Calculated properties

Crystal	Space group	Case	Functional	Result	experimental value
Hf$_4$Mo$_3$Pt	Im$\bar{3}$m	-	PBE	magnetization M 0.00 μB per atom	-
Pt$_3$Ga$_2$Al$_3$Si	I$\bar{4}$m2	-	r2SCAN	mass per unit volume 9.10 g/cc; energy relative to competing phases 12 meV/atom; cohesive energy (E$_{coh}$) 5.04 eV/atom; D(E$_F$) 0.36 per eV per atom	-
Hf$_2$PTe	P6$_3$/mmc	-	r2SCAN	magnetization M 0.00 μB per atom	-
ordered Hf$_{0.75}$Zr$_{0.25}$N	Pm$\bar{3}$m	-	anisotropic Eliashberg theory in PBEsol	anisotropic Eliashberg T$_c$ 7.3 K	-
chalcopyrite ZnGeP$_2$	I$\bar{4}$2d	-	r2SCAN+rVV10	formation energy per atom -0.28 eV/atom	formation enthalpy = -96.7 kJ/mol
In$_2$(NO$_2$)Cl$_5$	Amm2	-	rev-vdW-DF2	formation energy per atom -0.98 eV/atom	-
ordered Na$_{0.5}$Li$_{0.5}$Hg	Fm$\bar{3}$m	-	r2SCAN	mass per unit volume 8.30 g/cc; energy relative to competing phases 48 meV/atom; cohesive energy (E$_{coh}$) 1.17 eV/atom; D(E$_F$) 0.36 per eV per atom	-
BiSbTe2	P3m1	-	PBEsol	mass per unit volume 7.50 g/cc; D(E$_F$) 0.02 per eV per atom	-
K2TeSe2	Cmc21	-	r2SCAN	magnetization M 0.00 μB per atom	-
Ca$_2$CoGa$_4$Ge$_2$	I4/mmm	-	r2SCAN	spectral width of the hyperbolic region 0.00 eV; chroma in the L*a*b* color space 5; L* colour parameter 76; a* value 2; b* value 5; minimum principal-axis plasma energy ħω_p,min 1.45 eV	-
Li$_4$Sr$_3$Ge$_2$Sb$_2$	Immm	-	r2SCAN+rVV10	average volume per atom 24.3 Å^3/atom	-
ThH2Br2	R-3m	-	PBEsol	(∂E$_g$/∂T)_V at T ≈ 300 K (fixed cell) -0.751 meV/K; electronic dielectric constant calculated with PBEsol 5.4; static dielectric constant (PBEsol) 10.0; average polar phonon energy (PBEsol) 38 meV	-
TiOF	Pmmn	-	r2SCAN	optical transmission window width above the lowest-energy plasmon 0.21 eV; spectral width of the hyperbolic region 1.41 eV; chroma in the L*a*b* color space 55; L* colour parameter 81; a* value -25; b* value 49	-
TlTaTe$_2$	P$\bar{6}$m2	-	r2SCAN	average volume per atom 28.2 Å^3/atom	-
LaRu$_2$As$_2$	I4/mmm	-	PBEsol	phonon-limited electrical resistivity at 300 K in the lowest-resistivity direction 26.71 μΩ cm; ρ$_{max}$/ρ$_{min}$ over crystal directions 5.08; Ziman resistivity ρ$_e$-ph at T = 77 K 12.32 μΩ cm; temperature coefficient of resistivity (TCR) due to electron-phonon scattering at 300 K 0.34 % per K; Drude scattering time τ at 300 K 5.6 fs; DFT-PBEsol intraband plasma frequency 3.91 eV	-
ZrTiO4	I41/amd	-	HSE06	calculated energy band gap 5.10 eV	ZrTiO4 (alloy, Pbcn): band gap = 3.65 eV (diffuse reflectance at room temperature)
Ca$_2$Co$_2$AlC	Immm	-	r2SCAN	formation energy per atom -0.14 eV/atom	-
YIO$_4$	Cmcm	-	r2SCAN+rVV10	magnetization M 0.00 μB per atom	-
ThTe4	P4/nmm	-	rev-vdW-DF2	average volume per atom 31.9 Å^3/atom	-
CaSbS$_2$I	C2/m	-	rev-vdW-DF2	mass per unit volume 4.16 g/cc; energy relative to competing phases 29 meV/atom	-
RbInTe2	I4/mcm	carriers: electrons	PBEsol, with HSE06's band energies	electron mobility along the highest-mobility axis (full matrix elements) 160 cm²/(V s); basal-plane electron mobility (tetragonal, trigonal or hexagonal crystal) 130 cm²/(V s); c-axis electron mobility 160 cm²/(V s); μ(m*$_{DOS}$/m$_0$)^(3/2) for electrons 23 cm²/(V s); electron momentum relaxation time 25 fs; magnitude of the Seebeck coefficient at an electron concentration of 10¹⁸ cm⁻³ in that model 330 μV K⁻¹	-
L12 TiCo$_3$	Pm$\bar{3}$m	-	PBE	formation energy per atom -0.26 eV/atom	-
NaBaSi$_2$O$_6$	Fm$\bar{3}$m	-	a learned potential, quasi-harmonic to first order, on a structure that the potential relaxed and DFT didn't	coefficient of linear thermal expansion parallel to c at 300 K (machine learning force field) 13.0 ppm/K	-
Ta$_3$B$_4$	Immm	-	r2SCAN	√⟨v_F²⟩ 7.71 10⁵ m/s	-
NaLaGe4	P-3m1	-	r2SCAN	formation energy per atom -0.44 eV/atom	-
YBrCl$_4$	P2$_1$	non-spin-polarized	r2SCAN+rVV10	average volume per atom 25.6 Å^3/atom	-
CaY$_2$BiPo$_2$	P$\bar{3}$m1	-	PBEsol	electron-phonon resistivity at 300 K 30.9 μΩ cm	-
InVO$_4$	I4$_1$/amd	-	r2SCAN	calculated energy band gap 3.00 eV	-
PrPd₂Hg₄Tl₃	I-4m2	-	r2SCAN+rVV10	formation energy per atom -0.28 eV/atom	-
BaCu$_2$Te$_2$	Pnma	-	HSE06	calculated minimum vertical gap between the valence and conduction bands 1.28 eV; calculated E$_g$^SOC 1.10 eV	-
ordered K$_{0.5}$Na$_{0.5}$BO$_2$	P1	-	r2SCAN	high-frequency dielectric constant ε$_∞$ 2.33; minimum optical vibrational frequency 69 cm⁻¹; max. Gamma-point phonon frequency (incl. LO/TO splitting) 1561 cm⁻¹; polar coupling factor 1/ε(∞) − 1/ε(0) 0.274	-
KGe2N3	Cmc21	-	a calculation of effective masses (r2SCAN on HSE06's structure, without spin-orbit coupling)	minimum eigenvalue of the hole effective-mass tensor 0.71 m_0; largest principal effective mass of holes 5.03 m_0; vertical energy spacing from the valence band edge to the next band below 0.51 eV; minimum energy separation to the next conduction band for states near the CBM 1.71 eV; closest approach in energy of the top valence band to the next lower band around the VBM 0.34 eV	-